DFT results

1. Ta2CrSi6 [C222]: GGA-PBEsol density of states within about 0.2 eV of the Fermi level 0.396 states/eV per atom
2. Rb2SnF6 [P-3m1]: LDA (remark: doubtful: it includes the strain energy of another functional's geometry) energy of formation -2.9 eV per atom
3. CuCl2, isolated sheet, +3% in-plane uniaxial strain perpendicular to the shortest lattice vector, other dimensions fixed: GGA-PBE (remark: doubtful) computed band gap 0.0 eV
4. In5N2P2As [I-4m2]: PET-OMAD-S (machine-learned potential) volume 22 Å³ per atom
5. Au4PbSiP4 [Amm2]: GGA-PBEsol computed band gap 0.0 eV
6. monoclinic HfO2 [P21/c], ε_biax = -0.75% in the (001) plane: GGA-PBE longest distance from Hf to its first shell of neighbours 2.265 Å, strain normal to the (001) plane 0.692 %
7. AlBAs2 [R3m], keeping the AlBP2 lattice: r²SCAN lowest optical phonon at the zone centre (negative if imaginary) 75.30 cm⁻¹
8. Sb2Fe2P3Cl3 [Pmm2]: rSCAN net moment 0.5 μB per atom
9. GdO2 [Fm-3m], at 4 GPa: HSEsol net moment 2.0 μB per atom
10. TaWN2 [P-6m2]: rev-vdW-DF2 volume 10 Å³ per atom
11. Al2B3N5 [C2], ε_biax = -3% in the (001) plane: PET-OMAD-S (machine-learned potential) volume 7 Å³ per atom
12. Lu3NiGa5 [P-62m], +1% [0001] uniaxial strain: GGA-PBE lattice constant a 6.773 Å, lattice constant c 4.217 Å, density 9.239 g/cm³, mean distance to the nearest neighbour 2.687 Å, shortest distance from Lu to its first shell of neighbours 2.767 Å, longest distance from Lu to its first shell of neighbours 3.553 Å
13. BaZrS3 [P63/mmc]: GGA-PBEsol volume 24 Å³ per atom
14. Ba2PSbO6 [Fm-3m]: PBE+D3 (remark: without LO-TO splitting) top optical phonon 656 cm⁻¹
15. Sn2Pb7Si [R3m]: GGA-PBE elastic constant C33 52.02 GPa, elastic constant C44 11.76 GPa, Poisson's ratio (Hill average) 0.310, longitudinal speed of sound in a polycrystal 2.554 km/s, transverse speed of sound in a polycrystal 1.341 km/s, elastic Debye temperature 130.3 K
16. 2H-WTe2 [P63/mmc]: rev-vdW-DF2 bulk modulus 40 GPa
17. CoNiGeSi [Pmmm], at a pressure of 9 GPa: MACE-MPA-0 (machine-learned potential) volume 11 Å³ per atom
18. GaPO4 [I-4]: LDA computed smallest direct gap 4.724 eV [experimental value: GaPO4 (P3121): band gap 7.1 eV]
19. ordered Ga0.75Al0.25N [P3m1], [0001], [1-100] shear strain component = +3.6%: GFN1-xTB (tight binding) energy relative to the unstrained cell 2.155 meV/atom, shear stress 1.492 GPa
20. Hf3VO8 [P-4m2], at a pressure of 6 GPa: r²SCAN net moment 0.1 μB per atom
21. CuAu-I ordered In0.5Ga0.5As, ε_biax = +0.8% in the (001) plane: r²SCAN volume 26 Å³ per atom
22. B2NAs [R3m]: TPSS density of states within about 0.2 eV of the Fermi level 0.052 states/eV per atom
23. TaO2F [P42/mmc], at a pressure of 4.5 GPa: GGA-PBE volume 15 Å³ per atom
24. NiPt6Si [P4/mmm]: GGA-PBEsol volume 14 Å³ per atom
25. IrCS4 [P21/c], -0.75% [100] uniaxial strain: GGA-PBEsol volume 17 Å³ per atom
26. RbK2Ni2F7 [I4/mmm]: PBE+U energy of formation -2.7 eV per atom
27. ordered Sn0.2Si0.8C [P3m1]: GGA-PBEsol computed smallest direct gap 2.106 eV
28. Ga2AlB3N6 [Amm2]: PET-MAD-S 1.6+D3(BJ) (machine-learned potential) energy of formation -0.7 eV per atom
29. Na2Li2Se3O [P3m1]: HSE06@PBE computed band gap 1.1 eV
30. MgGePBi [R3m], uniaxial ε_[1-100] = +1.6%, ε_⊥ = 0: PBE+SOC computed band gap 0.0 eV
31. FeSb2F12 [I-42d]: PBE+U energy of formation -2.6 eV per atom
32. A15 V3Ge, ε_biax = -4.5% in the (001) plane: LDA volume 12 Å³ per atom [experimental value: unstrained V3Ge (Pm-3n): volume 13.69 Å³/atom (diffraction)]